DFT results

Formula	Symmetry	Case	Method	Remark	Formation energy per atom [eV atom⁻¹]	lab value
WPt2Al4	R-3m	-	MACE-MPA-0 (machine-learned potential)	-	-0.64	-
TaCr2AlC2	P63/mmc	-	AM05	doubtful: it includes the strain energy of another functional's geometry	-0.28	-
Hf3PtS8	P-3m1	-	vdW-DF-cx	doubtful: it includes the strain energy of another functional's geometry	-1.56	-
Y2ScMo9	R-3m	-	r2SCAN	-	0.22	-
TaMnNi2	I4/mmm	-	BEEF-vdW	-	-0.21	-
PtGe6Se3Te4	R3m	-	rev-vdW-DF2	-	-0.12	-
MnCo2Al2Ga2	Fmm2	-	PET-OMat-S (machine-learned potential)	-	-0.34	-
YLuTi2O6	P-3m1	-	PBEsol	-	-3.30	-
Sr3Mg2P4	C2/m	-	r2SCAN	-	-1.15	-
Li2YbYF8	I-4	-	SevenNet-0 (machine-learned potential)	-	-3.37	-
MgCdZnSe2S	P1	P1 site ordering, fraction of unlike pairs = 50%	PBEsol	-	-0.84	-
Fe3Se4	Fd-3m	-	r2SCAN	not the ground state	-0.21	Fe3Se4 (C2/m): formation enthalpy -212.2 kJ/mol
Sn5S2SeTe2	R-3m	-	PBEsol	-	-0.37	-
MoW3Rh8	P-1	-	BEEF-vdW	doubtful: it includes the strain energy of another functional's geometry	-0.22	-
TiNb3Co8Al4	Pm-3m	-	r2SCAN	doubtful: it includes the strain energy of another functional's geometry	-0.51	-
MnNi2Ga	P4/mmm	-	r2SCAN	doubtful: it relaxed to a cell whose proportions differ from the given one's by over 8%	-0.37	MnNi2Ga (Fm-3m): formation enthalpy -119.2 kJ/mol, or -0.3089 eV/atom (298 K, direct reaction calorimetry)